Computed values

crystal, symmetry, case, expt., functional, volume [A^3/atom]
La3Ir3O11, Pn-3, -, volume 12.60 Å³/atom (diffraction), DFT-r2SCAN, 13
CaAg0.5Pt0.5Sb, Pnma, statistically disordered mixed crystal, -, DFT-r2SCAN, 24